Computed values

- hexagonal BaPdO3 [P6_3mc]: PBEsol (remark: without LO-TO splitting) highest optical phonon frequency at Γ 602 1/cm
- trigonal Ba3SrTa2O9 [P-3m1], (0001)-plane biaxial strain: +2%, cell clamped out of plane: HSE06 calculated direct band gap 4.866 eV
- K2Li2SeTe [P4mm]: AM05 heat of formation -1.10 eV/atom
- 2H-BaNiO3 [P6_3/mmc]: PBEsol (remark: doubtful) orientationally averaged electronic relative permittivity ε_r,∞ 6.325, n_∞ (orientational average) 2.515
- tetragonal In4As2PSb [I-4]: PBEsol atomic volume 28.9 Å3/atom
- hexagonal NaAcTe2 [P6_3/mmc]: MVS calculated electronic band gap 2.20 eV
- tetragonal KCuCl2 [I-42d], biaxial ε_∥ = -1.5%, (001) plane: HSE06 calculated direct band gap 3.113 eV
- tetragonal CrRh4 [I4/mmm]: MACE-MPA-0 (machine-learned potential) atomic volume 13.8 Å3/atom
- Cu3Pd [R-3m]: HSE06 DOS near E_F (about ±0.2 eV) 0.255 states/eV per atom, avg. Fermi velocity v_F 11.09 10⁵ m/s
- MgGeN2 [I-42d]: HSE06 calculated electronic band gap 4.05 eV [experiment: MgGeN2 (Pna21): band gap 4.28 eV (film, optical transmittance)]
- tetragonal Hf2Sn2O [P4/mmm]: r2SCAN ρ_calc 10.41 g/cm^3, average nearest-neighbor distance 2.434 Å, lattice constant a 4.856 Å, length of lattice vector c 4.127 Å, average nearest-neighbor distance at the 2-coordinate Sn site 2.428 Å
- Cd2Hg4Se5S [Cm]: r2SCAN highest zone-center phonon frequency of the computed cell 262.7 1/cm, alloy formation enthalpy from the Cmc21 parent compounds CdHg2S3 and CdHg2Se3 -0.623 meV per atom
- cubic WMnMoAl [F-43m]: MACE-MPA-0 (machine-learned potential) heat of formation -0.07 eV/atom
- orthorhombic Ga3AlP2As2 [Pmm2]: r2SCAN longest Ga bond length in the first coordination shell 2.438 Å
- tetragonal NbRuCu2 [P4/mmm]: HSE06 atomic volume 13.7 Å3/atom
- tetragonal Nb2W [I4/mmm]: HSE06 DOS near E_F (about ±0.2 eV) 0.821 states/eV per atom, avg. Fermi velocity v_F 6.295 10⁵ m/s
- tetragonal Sc2RuGa [P4/mmm], external pressure of 1.5 GPa: PBEsol DOS near E_F (about ±0.2 eV) 0.406 states/eV per atom, avg. Fermi velocity v_F 5.105 10⁵ m/s
- tetragonal ZrTaV2Ge2 [P4mm]: PBEsol+DMFT largest persistent d-electron local moment in the paramagnet 0.157 μ_B, maximum instantaneous local moment of a d shell 1.827 μ_B, quasiparticle mass renormalisation 1.131
- hexagonal YCo3B2 [P6/mmm], external pressure of 15 GPa: r2SCAN ΔV/V_0 -5.830 %
- orthorhombic Cd2SnSe2S2 [Fmm2]: r2SCAN orientationally averaged electronic relative permittivity ε_r,∞ 5.750, n_∞ (orientational average) 2.398
- tetragonal AuGaSe2 [P4_2/m], biaxial ε_∥ = +2%, (110) plane: PBEsol (remark: without LO-TO splitting) highest optical phonon frequency at Γ 275 1/cm
- SiGe [P3m1], at 4.5 GPa: HSE06 calculated direct band gap 1.502 eV
- Ge4Sn [C2/m]: PET-OMAD-S (machine-learned potential) atomic volume 25.0 Å3/atom
- tetragonal SrAgSi3 [I4mm]: AM05 atomic volume 19.4 Å3/atom